Computed values

PBEsol predicts that Ti₂PbBaO₆ (Pmm2, no. 25) (-1.6% biaxial strain in the (010) plane) has a hole mass (harmonic mean over directions) of 0.806 m_e, an energy relative to the unstrained cell of 4.968 meV/atom and a mean in-plane stress, positive in tension of -3.782 GPa.
r2SCAN+rVV10 gives Ga2AlP3 (P3m1) a volume of 20.2 Å³ per atom.
RPBE predicts that In₃PSb₂ (I4̄m2, no. 119) (remark: without LO-TO splitting) has a highest zone-center phonon of 259 cm⁻¹.
PBEsol predicts that TiMoN2 (P-6) (-1% uniaxial strain along [1-100]) has a lattice constant c of 5.537 Å, a density of 7.016 g/cm³, a mean distance to the nearest neighbour of 2.002 Å, a shortest distance from Mo to its first shell of neighbours of 1.960 Å, a longest distance from Mo to its first shell of neighbours of 2.095 Å and a mean transverse strain of 0.264 %.
MS2 gives M'-yttrium orthotantalate (remark: doubtful: it includes the strain energy of another functional's geometry) a formation energy of -3.43 eV per atom. When it is measured, the formation enthalpy is -2067 kJ/mol (M' monoclinic, powder, 298 K, oxide melt solution calorimetry with literature oxide enthalpies).
SevenNet-l3i5 (machine-learned potential) predicts that lithium niobite (LiNbO₂) (P6̄m2, no. 187) has a volume of 10.3 Å³ per atom. As measured, LiNbO2 (P63/mmc) has a volume of 9.66 Å³/atom (diffraction).
LDA gives Zn₂MgO₃ (Cmc2₁, no. 36) an electron effective mass of 0.25 electron masses.
revTPSS gives CuAu-type NiPt a density of states within about 0.4 eV of the Fermi level of 1.667 states/eV per atom.
PET-OMAD-S (machine-learned potential) predicts that TiPtPd2Si4 (Pm) (remark: without LO-TO splitting) has a highest zone-center phonon of 403 cm⁻¹.
PBE gives halite (common salt) a lattice constant a of 5.693 Å, a density of 2.103 g/cm³ and a mean distance to the nearest neighbour of 2.847 Å. As measured, it has a = 5.63 Å (NaCl type, 298 K) and a density of 2.16 g/cm³ (halite, 298 K).
SevenNet-0 (machine-learned potential) gives ScLaPbO₄ (I4mm, no. 107) (-1.5% uniaxial strain along [001]) an energy relative to the unstrained cell of 0.264 meV/atom and a uniaxial stress, positive in tension of -0.390 GPa.
GFN1-xTB (tight binding) predicts that ordered Sn₀.₃₇₅Si₀.₆₂₅ (R3m, no. 160) (+1.6% biaxial strain in the (0001) plane) has a volume of 26.3 Å³ per atom.
SevenNet-0 (machine-learned potential) gives copper (Cu) (Fm3̄m, no. 225) a bulk modulus of 143 GPa. In experiments on Cu (Fm-3m), the bulk modulus is 140 GPa (293 K, soft).
PBEsol predicts that Cu₂NbTi (P4mm, no. 99) has a density of states within about 0.2 eV of the Fermi level of 0.544 states/eV per atom and a mean Fermi velocity of 3.518 10⁵ m/s.
PBE gives Zn2InAl3O8 (R-3m) (remark: doubtful: it includes the strain energy of another functional's geometry) a formation energy of -2.25 eV per atom.
PET-OMat-S (machine-learned potential) predicts that Ni₂CoRuSi₈ (P4mm, no. 99) (+0.5% biaxial strain in the (001) plane) has an energy relative to the unstrained cell of 0.237 meV/atom and a mean in-plane stress, positive in tension of 0.555 GPa.